First-principles data

HSE06 gives ordered In0.25Ga0.75P in Pm (external pressure of 1.5 GPa) a volume of 21.3 Å³ per atom. r2SCAN gives Sc3Co2Ga in P4/mmm (-1.2% uniaxial strain along [001]) (remark: without LO-TO splitting) a highest zone-center phonon frequency of 283 cm⁻¹. SG4 predicts that CaBiAsO6 in P312 (under biaxial strain of -1% in the (11-20) plane) has a mean electronic relative permittivity of 4.253 and a long-wavelength refractive index (mean over directions) of 2.062. As measured, Ba2ErTaO6 (Fm-3m) has a = 8.422 Å (experimental value quoted from Mukherjee). PBEsol predicts that cubic double perovskite Ba2ErTaO6 has a density of 8.092 g/cm³, a mean distance to the nearest neighbour of 2.206 Å, a lattice constant a of 8.387 Å and a mean distance from the Ta site to its 6 nearest neighbours of 1.989 Å.